{"formula": "BiAgCl4", "case": "2D form", "xc": "PBEsol", "IP [eV]": 6.2}
{"formula": "Sn4GeSi7", "sg": "Cm, #8", "case": "-1% uniaxial strain along [010]", "xc": "PBEsol", "density of states within about 0.4 eV of the Fermi energy [states/eV per atom]": 0.169, "strain-induced change in total energy [meV atom⁻¹]": 0.545, "uniaxial tensile stress (negative in compression) [GPa]": -0.638}
{"formula": "ordered NbAs0.25P0.75", "sg": "Cc, #9", "case": "Cc order with 50% unlike pairs", "xc": "PET-MAD-S 1.6 (machine-learned potential)", "formation energy per atom [eV/atom]": -1.0}
{"formula": "SnCoAg2", "sg": "Pm, #6", "xc": "MACE-MPA-0 (machine-learned potential)", "average volume per atom [Å^3/atom]": 17}
{"formula": "TiF3", "sg": "R-3c, #167", "case": "on the lattice of InF3", "xc": "PBE", "total magnetic moment per atom [μ_B/atom]": 0.2}
{"formula": "GaAlN2", "sg": "P3m1", "case": "+3% biaxial strain in the (0001) plane", "xc": "GLLB-SC", "theoretical minimum vertical band gap [eV]": 3.933}
{"formula": "AlGaAsSb", "sg": "R3m, #160", "xc": "revPBE", "theoretical Eg [eV]": 0.0}
{"formula": "CTiO4", "sg": "F-43m, #216", "xc": "PBE", "Voigt-Reuss-Hill Poisson ratio ν_VRH": 0.380, "isotropic aggregate VP [km/s]": 9.292, "polycrystalline transverse sound velocity [km/s]": 4.090, "Debye temperature derived from elastic moduli [K]": 538.0}
{"formula": "YCaNa3Se4", "sg": "P-43m, #215", "xc": "PBE", "effective mass of electrons [m0]": 0.42}
{"formula": "Zr2PbCaO6", "sg": "I-42m, #121", "xc": "PBE", "theoretical minimum vertical band gap [eV]": 3.369}
{"formula": "GaAgSeS", "sg": "I212121, #24", "xc": "PBE0@PBE", "theoretical minimum vertical band gap [eV]": 2.507, "expt.": "GaAgSeS (alloy, I-42d): band gap = 2.33 eV (nanostructure, UV-vis absorption edge extrapolation)"}
{"formula": "PdPtSi", "sg": "F-43m, #216", "case": "-1.5% biaxial strain in the (001) plane", "xc": "BLYP", "average volume per atom [Å^3/atom]": 17}
{"formula": "C15 Al2Sc", "xc": "MACE-MPA-0 (machine-learned potential)", "isotropic aggregate VP [km/s]": 7.978, "polycrystalline transverse sound velocity [km/s]": 4.815, "Debye temperature derived from elastic moduli [K]": 601.6}
{"formula": "NiPtSi", "sg": "F-43m, #216", "case": "+3% biaxial strain in the (110) plane", "xc": "PBEsol", "D_calc [g/cm³]": 11.19, "mean NN distance [Å]": 2.348, "shortest center-to-vertex distance in the Si coordination polyhedron [Å]": 2.339, "longest Si bond length in the first coordination shell [Å]": 2.438, "(110) out-of-plane strain [%]": -4.058}
{"formula": "Li2I3", "sg": "R-3c, #167", "xc": "PBEsol", "formation energy per atom [eV/atom]": -1.0}
{"formula": "GeZrSi2O8", "sg": "I-4m2, #119", "xc": "PBEsol", "softest optical mode frequency at q = 0 (negative if unstable) [1/cm]": -72.38}
{"formula": "TiPtS4", "sg": "C2/m", "xc": "r2SCAN+rVV10", "directional harmonic mean hole mass ⟨1/mh*⟩⁻¹ [m0]": 0.815}
{"formula": "Mg2SnSiN4", "sg": "I-4", "xc": "PBEsol", "formation energy per atom [eV/atom]": -0.8}
{"formula": "RuSi2", "sg": "Fm-3m", "xc": "PBE", "softest optical mode frequency at q = 0 (negative if unstable) [1/cm]": 248.5}
{"formula": "B1 PbSe", "case": "-0.8% uniaxial strain along [110]", "xc": "LDA", "remark": "without LO-TO splitting", "highest phonon wavenumber at q = 0 (without LO–TO splitting) [1/cm]": 41, "expt.": "unstrained PbSe (Fm-3m): zone-centre TO phonon = 44 cm⁻¹ (300 K)"}
{"formula": "ordered In0.5Ga0.5N", "sg": "P3m1, #156", "xc": "PET-OMAD-S (machine-learned potential)", "average volume per atom [Å^3/atom]": 13}
{"formula": "YSc5N6", "sg": "P2/m, #10", "xc": "SevenNet-l3i5+D3(BJ) (machine-learned potential)", "bulk modulus K [GPa]": 198}
{"formula": "Ti4Zr3N7", "sg": "Immm, #71", "case": "-3% biaxial strain in the (100) plane", "xc": "PBE", "longest Ti bond length in the first coordination shell [Å]": 2.198, "(100) out-of-plane strain [%]": 1.994}
{"formula": "WNbS2Te2", "sg": "P-6m2, #187", "case": "+1.8% shear strain between [11-20] and [1-100]", "xc": "PBE+D3(BJ)", "density of states within about 0.2 eV of the Fermi energy [states/eV per atom]": 0.661, "strain-induced change in total energy [meV atom⁻¹]": 0.658, "shear stress component [GPa]": 0.694}
{"formula": "NbW2VS8", "sg": "Pmm2, #25", "case": "+1.6% biaxial strain in the (010) plane", "xc": "PBE+D3(BJ)", "longest S bond length in the first coordination shell [Å]": 2.450, "(010) out-of-plane strain [%]": -0.402}
{"formula": "FeCrNa2F6", "sg": "C2/m, #12", "xc": "PBE", "average volume per atom [Å^3/atom]": 12}
{"formula": "CuTi", "sg": "P-6m2, #187", "case": "at 1.5 GPa", "xc": "LDA", "density of states within about 0.2 eV of the Fermi energy [states/eV per atom]": 1.146, "average vF [10⁵ m/s]": 2.762}
{"formula": "V2LaKO6", "sg": "P4/mmm, #123", "xc": "AM05+U", "total magnetic moment per atom [μ_B/atom]": 0.2}
{"formula": "Au2SbCl", "sg": "R3m", "xc": "PBEsol+D4", "density of states within about 0.2 eV of the Fermi energy [states/eV per atom]": 0.265, "average vF [10⁵ m/s]": 6.860}
{"formula": "LaB6", "sg": "Pm-3m", "xc": "PBE", "average volume per atom [Å^3/atom]": 10, "expt.": "volume = 10.26 Å³/atom (diffraction)"}
{"formula": "ordered Ga0.25Al0.75As", "sg": "Amm2, #38", "xc": "PET-MAD-S 1.6 (machine-learned potential)", "average volume per atom [Å^3/atom]": 23}
{"formula": "MgZnO2", "sg": "P3m1", "case": "+1.5% biaxial strain in the (0001) plane", "xc": "SevenNet-l3i5 (machine-learned potential)", "average volume per atom [Å^3/atom]": 12}